MACE-MPA-0 (machine-learned potential) gives NbTiN2 in P4/mmm (on the lattice of HfTiN2) a Voigt–Reuss–Hill shear modulus of 91.13 GPa, an E_Hill of 240.5 GPa, a C11 of 338.0 GPa, a C12 of 217.3 GPa, a C13 of 110.7 GPa and a C33 of 446.1 GPa.
rev-vdW-DF2 predicts that CuGe2Zn3O6 in P4mm (under 1.5 GPa pressure) has a lattice parameter a of 3.850 Å, a unit-cell edge length c of 10.91 Å, a mass density of 5.144 g cm⁻³, a mean distance to the closest neighbouring atom of 2.026 Å, a minimum first-shell coordination distance d_min of O of 1.957 Å and a maximum distance from O to its first-shell neighbors of 2.153 Å.
RPBE predicts that PbVN2 in R-3m has a theoretical electronic band gap of 0.00 eV.
PBE gives Ga2PN in P-4m2 (under 2 GPa pressure) a lattice parameter a of 3.546 Å, a unit-cell edge length c of 4.988 Å, a mass density of 4.884 g cm⁻³ and a mean distance to the closest neighbouring atom of 2.114 Å.
PBEsol+U gives InGaZnO4 in R3m a volume per atom of 11.7 Å³/atom.
MACE-MPA-0 (machine-learned potential) predicts that IrAgNiAl9 in P4mm has a volume per atom of 14.8 Å³/atom.
GFN1-xTB (tight binding) predicts that GaAlP2 in Ima2 has a volume per atom of 21.9 Å³/atom.
optB86b-vdW predicts that a freestanding sheet of SnGeRhVSe6 (remark: doubtful) has an ionization potential of 4.57 eV.
PET-OMat-S (machine-learned potential) gives CsCl-type RuSi in Pm-3m a volume per atom of 12.7 Å³/atom.
PBEsol predicts that a sheet of CdH2O2 has a height difference Δz between the highest and lowest atoms of 4.111 Å, a lattice parameter a of 3.507 Å and a mean distance d_avg of the 6 nearest atoms from the Cd site of 2.297 Å.
PBE predicts that SnGeO4 in Pmn21 (uniaxially strained by +1% along [100]) has a lattice parameter a of 3.113 Å, a b-axis length of 9.299 Å, a unit-cell edge length c of 4.614 Å, a mass density of 6.348 g cm⁻³, a mean distance to the closest neighbouring atom of 1.963 Å and a minimum first-shell coordination distance d_min of Sn of 2.044 Å.
PBEsol predicts that WMoO6 in Fm-3m has a lattice parameter a of 7.595 Å, a mass density of 5.697 g cm⁻³ and a mean distance to the closest neighbouring atom of 1.894 Å.
r2SCAN predicts that wurtzite MgSe in P63mc has a volume per atom of 26.2 Å³/atom.
PBE predicts that Sc2Ru2GeSi in Pmn21 has an enthalpy of formation of -0.79 eV atom⁻¹.
PBEsol predicts that a freestanding sheet of ZrSn2S6 has an electron effective mass of 0.62 m_e.
MACE-MPA-0 (machine-learned potential) predicts that CuCo2Ge2 in Pmma (+1.6% (100) biaxial strain, out-of-plane dimension fixed) has an E(ε) − E(0) of 7.570 meV atom⁻¹ and an average in-plane normal stress (+ tensile, − compressive) of 5.604 GPa.
PBEsol predicts that Ge3N4 in I-43d has a volume per atom of 11.3 Å³/atom.
HSE06 predicts that SnGeSSe3 in P3m1 (uniaxially strained by +2% along [1-100]) has a theoretical lowest direct bandgap of 1.152 eV.
In the lab, unstrained In0.75Ga0.25As (alloy, F-43m) shows a band gap of 0.57 eV (12 K, band-to-band photoluminescence peak). HSE06 gives In3GaAs4 in R3m (ε_biax = +1.6% in the (0001) plane) a theoretical electronic band gap of 0.25 eV.
PET-MAD-S 1.6 (machine-learned potential) gives GeSi2 in Imm2 a volume per atom of 21.0 Å³/atom.
PBE predicts that Sr2HfSnSe6 in P4/mmm (at 2.5 GPa) has a volume per atom of 28.5 Å³/atom.
SevenNet-l3i5 (machine-learned potential) predicts that IrCo5 in Amm2 (remark: without LO-TO splitting) has a highest phonon wavenumber at q = 0 (without LO–TO splitting) of 299 cm⁻¹.
PBE gives Ti4Fe2O in C2/m (+1% biaxial strain in the (001) plane) (remark: doubtful) a maximum distance from Fe to its first-shell neighbors of 1.927 Å and an out-of-plane strain normal to (001) of -0.895 %.
AM05 predicts that LiInSeTe in I212121 (+1.5% biaxial strain in the (001) plane) has an electron effective mass of 0.21 m_e.
rVV10 predicts that NbWSe3Te in P3m1 has a lattice parameter a of 3.483 Å, a unit-cell edge length c of 13.43 Å, a mass density of 7.544 g cm⁻³ and a mean distance to the closest neighbouring atom of 2.645 Å.
r2SCAN gives a sheet of TaMoSe4 (+2% uniaxial strain in its plane, at right angles to a shortest lattice vector, other dimensions held) an electronic density of states near the Fermi level (within about 0.2 eV) of 0.487 states/eV per atom, an E(ε) − E(0) of 4.081 meV atom⁻¹ and a uniaxial stress (tension positive) of 2.047 N/m.
In the lab, SiC (β, cubic, F-43m) shows a formation enthalpy of -65.3 kJ/mol (298 K). PBE+D3(BJ) predicts that SiC in P3m1 (remark: doubtful: it includes the strain energy of another functional's geometry) has an enthalpy of formation of -0.32 eV atom⁻¹.
PBE gives Y in P63/mmc (under 6 GPa pressure) a volume per atom of 29.0 Å³/atom.
PBEsol predicts that La2AlNiO6 in P4/mmm (ε_biax = -0.5% in the (001) plane) (remark: doubtful) has a maximum local spin moment of 0.171 Bohr magnetons.
LDA predicts that ZrVSiN in R3m has an electronic density of states near the Fermi level (within about 0.2 eV) of 0.626 states/eV per atom and an average Fermi velocity of 3.299 10⁵ m/s.
PBE+D3(BJ) predicts that HgNSe3 in C2/m has an electronic density of states near the Fermi level (within about 0.2 eV) of 0.385 states/eV per atom.
In the lab, SrCaSn (Pnma) shows a volume of 35.12 Å³/atom (diffraction). PBE gives SrCaSn in Pnma a volume per atom of 35.4 Å³/atom.